Calculated properties

formula & symmetry & system & functional & remark & result & experiment \\
\hline
AgAl3As2S2 & Pmc2_1 & - & r2SCAN & - & net magnetic moment 0.00 μB per atom & - \\
CaPdSr & Pnma & - & r2SCAN & - & net magnetic moment 0.00 μB per atom & - \\
PdGeSb & P213 & - & r2SCAN & - & volume 20.8 Å³ per atom & - \\
B10F2Li3V4 & R-3m & - & r2SCAN & - & volume 8.2 Å³ per atom & - \\
Mn2(TeO3)3 & P212121 & - & r2SCAN & - & net magnetic moment 0.57 μB per atom & - \\
Cd2Hf5N4 & P63/mmc & (0001) surface & r2SCAN & - & work function 4.31 eV & - \\
FeZr6Br12 & R-3 & (0001) surface & r²SCAN+rVV10 & - & surface energy 0.24 J/m² & - \\
F16SeW3 & P1 & V_W× center & r2SCAN & - & change of the net moment by a vacancy 0.00 μB & - \\
As3IrNi3Se5 (001) & P1 & no spin & r2SCAN & - & surface energy 0.49 J/m² & - \\
BeSi3Ta3V2 & P6_3/mcm & - & r2SCAN & - & density 9.95 g/cm³; energy above competing phases 29 meV/atom; cohesive energy 6.27 eV/atom; states at Fermi level 0.42 per eV per atom & - \\
Mg2NiSc & Cmcm & - & r2SCAN & - & net magnetic moment 0.00 μB per atom & - \\
IrO6Y3 (21-31) & R-3 & - & r²SCAN+rVV10 & may be polar & surface energy 1.52 J/m² & - \\
Ag2In8As7Te3 & Cm & (100) surface & RPBE & - & adsorption energy of H by RPBE -0.05 eV; adsorption energy of Cl by RPBE -0.20 eV; adsorption energy of H less that of Cl by RPBE 0.14 eV & - \\
BiHf2 & C2/m & - & r2SCAN & - & formation energy -0.21 eV per atom & - \\
LiBi3O8 & Immm & - & HSE06 with spin-orbit coupling & - & calculated band gap 0.51 eV & - \\
CsAsO3 & Pbcm & - & r²SCAN+rVV10 & - & volume 18.4 Å³ per atom & - \\
B1 thorium monoantimonide & - & - & r²SCAN+rVV10 & - & volume 32.0 Å³ per atom & volume = 31.52 Å³/atom (diffraction) \\
Cu3O9Re2 & P-1 & - & r2SCAN & - & density 5.83 g/cm³; cohesive energy 5.05 eV/atom; states at Fermi level 0.237 per eV per atom & - \\
FeMo19Si40 & C222 & - & r2SCAN & - & volume 13.3 Å³ per atom & - \\
MgS & P4/m & - & HSE06 & - & calculated band gap 2.52 eV & - \\
CoGaTh (001) & P4/nmm & - & r2SCAN & - & work function 2.52 eV & - \\
Cd2CuMnS4 & I-42m & - & r2SCAN & - & density 4.45 g/cm³; energy above competing phases 56 meV/atom; cohesive energy 3.34 eV/atom; states at Fermi level 0.46 per eV per atom & - \\
Cs2C14As3 & P-1 & - & r²SCAN+rVV10 & - & volume 19.7 Å³ per atom & - \\
ordered K0.25Na0.75MgH3 & Im-3 & - & HSE06 & - & calculated least direct gap 4.24 eV & - \\
AlLiPd2 (331) & Fm-3m & - & r2SCAN & - & work function 3.95 eV & - \\
NiPtZn2 & P4/mmm & V_Ni× center, Ni-rich & r2SCAN & - & formation energy 0.58 eV & - \\
strontium monoxide (SrO) & P6_3/mmc & (11-28) facet & r2SCAN & on (11−28), C next to Sr, H to O & energy of CH4's fragments side by side in r2SCAN -0.02 eV & - \\
O8PbSn3 & Cmmm & - & r2SCAN & - & formation energy -1.63 eV per atom & - \\
GeLa3NiS7 & P1 & - & HSE06 & - & calculated least direct gap 2.27 eV & - \\
BeO14Pb4Si4Zn & P-4 & - & r2SCAN & - & electronic permittivity 3.81; lowest optical vibration at Γ 33 cm⁻¹; highest vibration at Γ, with the longitudinal shift 1052 cm⁻¹ & - \\
NbO(PO4) & P4/nmm & (001) surface & r2SCAN & - & ionization potential 9.14 eV & - \\
Al3GeP2 (103) & I-4m2 & - & r2SCAN & - & surface energy 1.06 J/m² & - \\